Calculated properties

When Ag2CrO4 (Pnma) is calculated with AM05, the a-axis lattice constant is 10.041 Å, the b lattice parameter is 6.910 Å and the lattice parameter c is 5.526 Å. Measurements on it find a = 10.065, b = 7.013, c = 5.538 Å (powder X-ray diffraction, on the paper's own axes).